Simulation summary

According to DFT (r2SCAN), Sr2OF2 [P3m1] has a static dielectric constant of 10.

According to DFT (r2SCAN), Ta2O5 (tantalum(V) oxide) [No. 59] has an atomic volume of 14 A^3/atom. Experiment gives Ta2O5 (Pmmm) a volume of 12.73 Å³/atom (diffraction).

According to r2SCAN+rVV10, LiLuTe2 [R-3m] has a magnetic moment per atom of 0.0 μB per atom.

According to r2SCAN+rVV10, from the optical spectrum, K2CaHg [Pbcm] has a Drude plasma frequency of 3.09 eV.

At the Boltzmann equation in r2SCAN, with Tl's mass set to 114.8 level, K2Na3O4Tl [No. 26] (temperature: 300, mass of: Tl, mass: 114.8) shows an orientation-averaged phonon thermal conductivity at 300 K from the Boltzmann transport equation using r²SCAN and a modified mass for one element of 1.15 W/m-K, a maximum directional κ_L at 300 K from the r2SCAN phonon Boltzmann transport equation with one element's mass modified of 1.37 W/m-K, a smallest principal component of the lattice thermal conductivity tensor at 300 K from the Boltzmann transport equation with r²SCAN and a modified mass for one element of 0.95 W/m-K, a ratio of κ_ph along the most conductive direction to that along the least conductive at 300 K with one element assigned a different mass (Boltzmann transport, r²SCAN meta-GGA) of 1.44, a r2SCAN BTE isotope-pure κ_ph at T = 300 K, averaged over directions, with one element assigned a different mass of 1.16 W/m-K and a mean fractional linewidth ⟨Γ/ω⟩ at T = 300 K from the phonon BTE (r2SCAN, one element assigned a different mass) of 4.7 %.

According to DFT (r2SCAN), BrClNbO [No. 5] has a calculated energy gap of 1.1 eV.

According to hybrid DFT (HSE06), ordered InGe0.5Si0.5O3 [No. 163] has a calculated smallest valence-to-conduction band separation at the same k-point of 3.88 eV, a mass per unit volume of 5.07 g/cc and an energy above the convex hull of competing phases of 45 meV atom⁻¹.

At the DFT-PBE level, Ge3VY [No. 194] shows an atomic volume of 18 A^3/atom.

According to r2SCAN+rVV10, GaSCl [Pmn21] has a magnetic moment per atom of 0.0 μB per atom.

According to DFT (r2SCAN), ZnP4O11 (zinc ultraphosphate) [No. 14] has a magnetic moment per atom of 0.0 μB per atom.

At the DFT (r2SCAN) level, AgCa2O10Ta3 [No. 119] shows an electronic part of the relative permittivity at the r²SCAN level of 4.21.

At the DFT (r2SCAN) level, N4ReSi2 [No. 160] shows an E_f of -0.7 eV/atom.

According to PBEsol, from the optical spectrum, GaPtSi [No. 216] (wavelength: 633, thickness: 10) has a Drude plasma frequency of 7.10 eV.

According to PET-MAD, Reuss's bound at 300 K (on a structure that the potential relaxed and DFT didn't), LaTcPO [P4/nmm] has a Reuss bulk modulus at 300 K from a machine-learning interatomic potential of 94 GPa.

According to r2SCAN+rVV10 with independent particles and HSE06's gap, at long wavelengths, KAuTe2 [P4/mbm] (gap: HSE06, wavelength: 589, thickness: 500) has a n(0) (IPA) of 3.15 and a long-wavelength birefringence in the independent-particle approximation of 1.015.

According to r2SCAN+rVV10, MoP2H [R-3m] has a calculated energy gap of 0.8 eV.

According to DFT (r2SCAN), Cu3SbSe4 [No. 121] has a mass per unit volume of 5.76 g/cc, an energy above the convex hull of competing phases of -13 meV atom⁻¹, a cohesive energy (E_coh) of 3.28 eV/atom and a total DOS at the Fermi energy of 0.24 per eV per atom. In experiments on it, the density is 6 g/cm³ (298 K, pycnometric).

At the DFT-PBEsol level, LaSiTc [No. 129] shows a 300 K nanowire resistivity for a square cross section 8 nm on a side of 86.2 μΩ·cm.

At the hybrid DFT (HSE06) level, CrPSe3 [C2/m] shows a calculated energy gap of 1.0 eV.

At the DFT (r2SCAN) level, ordered Cs0.5K0.5MgF3 [No. 194] shows a magnetic moment per atom of 0.0 μB per atom.

At the PBEsol with the coupling to phonons level, TlTe (thallium monotelluride) [No. 225] shows a linear specific heat coefficient of 4.00 mJ/(mol K²).

At the r2SCAN+rVV10 level, GaS [C2/m] shows an E_f of -0.7 eV/atom. Experimentally, GaS (P63/mmc) has a formation enthalpy of -196 kJ/mol.

At the DFT-PBEsol level, Ir3Zn2Ge [P-3m1] shows a direction-averaged CLTE (PBEsol, full QHA, T = 300 K) of 10.6 ppm/°C and a proportion of the positive thermal expansion contribution cancelled by negative-Grüneisen phonons at 300 K in PBEsol of 0.0 %.

At the r2SCAN+rVV10 level, Y3ScS2Cl4 [P3m1] shows a mass per unit volume of 3.73 g/cc, an energy above the convex hull of competing phases of 9 meV atom⁻¹, a cohesive energy (E_coh) of 5.22 eV/atom and a total DOS at the Fermi energy of 0.37 per eV per atom.